Calculated properties

Formula & Space group & Case & Method & Remark & Result & experimental value \\
\hline
In5PAsSb3 & R3m & (11-20) surface, 4.5 Å film & MACE-MPA-0 (machine-learned potential) & - & surface energy σ 0.33 J/m^2 & - \\
Li$_2$GeO$_3$ & Cmc2$_1$, #36 & - & HSE06@PBE & - & calculated E$_g$ 5.56 eV & optical gap 6.0 eV \\
ordered RuP$_{0.5}$As$_{0.5}$ & Pmn2$_1$, #31 & (010) facet, 11.2 Å film & PW91 & - & electronic DOS in a window of about ±0.2 eV centered on the Fermi energy 0.812 states/eV per atom & - \\
BN & P-6m2 & sheet, 5 layers & r²SCAN & - & E$_{vac}$ − E$_{VBM}$ 6.00 eV & - \\
ordered CdSe$_{0.75}$S$_{0.25}$ & P-43m, #215 & - & r²SCAN & - & ρ$_{calc}$ 5.326 g cm⁻³; mean distance to the closest neighbouring atom 2.599 angstrom; a 6.074 angstrom; mean interatomic distance between sulfur and its 4 nearest neighbouring atoms 2.567 angstrom; mean interatomic distance between selenium and its 4 nearest neighbouring atoms 2.652 angstrom & - \\
zinc-blende CdS & F-43m, #216 & - & r²SCAN & - & calculated E$_g$ 1.53 eV & band gap 2.42 eV (sphalerite, 298 K) \\
In3AlGaN2As3 & Cm & (010) surface, 5.8 Å film & r²SCAN & - & conduction band minimum below the vacuum level 4.34 eV & - \\
AgGaO$_2$ & P3m1, #156 & (11-20) facet, 6.4 Å film & WC & doubtful: the cells may differ in a second way, such as a distortion that only some of them made, so their differences needn't come from the stated change & conduction band minimum below the vacuum level 5.46 eV & - \\